Calculated properties

According to PET-OMAD-S+D3(BJ) (machine-learned potential), ordered Sr$_{3}$Al$_{1.5}$Ga$_{0.5}$As$_{4}$ (P1) has a volume of 25.2 Å³/atom.
According to r²SCAN, ordered Ba$_{0.5}$Sr$_{1.5}$HfSe$_{4}$ (Pm) has a volume of 31.6 Å³/atom.
According to PET-OMat-S (machine-learned potential), VCrPt$_{2}$ (P4/mmm) has a volume of 14.2 Å³/atom.
According to r²SCAN, ordered Sr$_{0.5}$Ca$_{0.5}$Mg$_{4}$Ge$_{3}$ (I4/mmm) has a volume of 22.3 Å³/atom.
At the HSEsol level, BaMg6Zn4 (P-6m2) shows a volume of 21.8 Å³/atom.
At the r²SCAN level, Pt$_{3}$AuZn$_{2}$ (P4/mmm) shows a volume of 14.9 Å³/atom.
At the PET-MAD-S 1.6+D3(BJ) (machine-learned potential) level, Hf$_{2}$ZrS$_{4}$Se$_{2}$ (C2) shows a volume of 23.5 Å³/atom.
At the MEAM (force field) level, MnFe$_{8}$ (I4/mmm) shows a volume of 11.8 Å³/atom.
According to HSE, GeO$_{2}$ (Pnma) has a volume of 12.9 Å³/atom. When GeO2 (P42/mnm) is measured, the volume is 9.23 Å³/atom (diffraction).
According to r²SCAN, CsPdTe (C2/m) has a volume of 36.8 Å³/atom.
At the r²SCAN level, Cs2ThH2S4 (P-1) shows a volume of 29.0 Å³/atom.
According to PET-OMat-S (machine-learned potential), RbUAuTe$_{3}$ (Cmcm) has a volume of 35.2 Å³/atom.
At the r²SCAN level, Cd$_{2}$OSe (Cmc2$_{1}$) shows a volume of 20.3 Å³/atom.
At the HSE level, ordered In$_{0.1}$Ga$_{0.1}$Al$_{0.8}$N (P4/m) shows a volume of 8.8 Å³/atom.
At the HSE level, ordered Na$_{0.5}$Li$_{0.5}$O (P6$_{3}$/mmc) shows a volume of 10.1 Å³/atom.
At the PET-MAD-S 1.6 (machine-learned potential) level, ZrTi$_{2}$Pd$_{4}$Sb$_{4}$ (I-42m) shows a volume of 21.9 Å³/atom.